| Crystal | Symmetry | System | Method | Remark | Result | lab value |
|---|---|---|---|---|---|---|
| (110)-oriented Ni$_3$Sn$_4$ surface | C2/m, no. 12 | slab thickness = 3.9 Å | PBE | - | surface energy per unit area 1.00 J/m^2 | - |
| PtCuAl4 | Cmme | (110) surface, 4.4 Å film | r2SCAN+rVV10 | - | electronic DOS in a window of about ±0.2 eV centered on the Fermi energy 0.266 states/eV per atom | - |
| SrPbHf$_2$Si$_6$O$_{18}$ | P312, no. 149 | - | LAK | doubtful: it includes the strain energy of another functional's geometry | ΔH$_{mix}$ relative to PbHfSi$_3$O$_9$ (P$\bar{6}$c2) and SrHfSi$_3$O$_9$ (P$\bar{6}$c2) -0.108 meV/atom | - |
| B2 ScCu | - | - | PBE | - | volume per atom 17.3 Å3/atom | volume = 17.26 Å³/atom (diffraction) |
| ordered SnS$_{1.5}$Se$_{0.5}$ | P3m1, no. 156 | N incorporated on the S sublattice (site 6 of 6), 1 out of 18 | PBE+D3(BJ) | doubtful | calculated largest energy gap near the Fermi level 0.448 eV | - |
| TiNbRu$_4$Al$_2$ | R$\bar{3}$m, no. 166 | neutral Ti on the Nb site, supercell size: 32 atoms, reference: pure elements | r2SCAN+SOC | doubtful: it includes the strain energy of another functional's geometry | formation enthalpy -0.32 eV | - |
| ordered PtSe$_{1.25}$Te$_{0.75}$ | P3m1, no. 156 | - | revTPSS | - | electronic DOS in a window of about ±0.4 eV centered on the Fermi energy 0.325 states/eV per atom | - |
| CoNiGe2 | Pmc21 | Li substituting for Co, 12.5% Li | PBE | - | electronic DOS in a window of about ±0.4 eV centered on the Fermi energy 0.362 states/eV per atom | - |